Calculated properties

indium bismuthide (InBi) [P4/nmm, tetragonal]
functional: vdW-DF3-opt1
DOS near EF (about ±0.2 eV): 0.264 states/eV per atom

beryllium oxide (BeO) [F-43m, cubic]
functional: B3PW91
theoretical band-gap energy: 9.0 eV
expt.: BeO (wurtzite, P63mc): band gap 10.6 eV

CaPbWO6 [P312, trigonal]
functional: HISS
theoretical minimum vertical band gap: 3.722 eV

hcp gold [P63/mmc, hexagonal]
functional: r2SCAN
mean atomic volume: 18 Å³/atom
expt.: volume 17.77 Å³/atom (diffraction)

Y4Fe4B3C [I4mm, tetragonal]
functional: HSE06
mean atomic volume: 16 Å³/atom

LiZrRuAs [F-43m, cubic], at the lattice parameters of LiZrRuSb
functional: MN12-SX
theoretical minimum vertical band gap: 1.122 eV

HfTaRh6 [P4/mmm, tetragonal]
functional: PBEsol
elastic modulus C33: 413.3 GPa
elastic modulus C44: 191.5 GPa
Poisson's ratio νH in the Hill approximation: 0.264
longitudinal wave velocity of the polycrystalline aggregate: 5.789 km/s
transverse sound velocity vt of the polycrystalline aggregate: 3.276 km/s
Debye temperature (elastic): 445.0 K

TaRu5Si4 [P4/mmm, tetragonal], under 4 GPa
functional: PBEsol
remark: without LO-TO splitting
highest optical phonon frequency at Γ: 468 1/cm

LiSc2TaO6 [R3, rhombohedral]
functional: WC
compression modulus: 121 GPa

dimanganese nitride (Mn2N) [P63/mmc, hexagonal]
functional: vdW-DF-cx
DOS near EF (about ±0.2 eV): 0.872 states/eV per atom

K3MgCoBiO6 [C2, monoclinic]
functional: PBEsol
mean atomic volume: 13 Å³/atom

ZrTiZnGa [I-4m2]
functional: PET-MAD-S 1.6 (machine-learned potential)
E_form: -0.4 eV atom⁻¹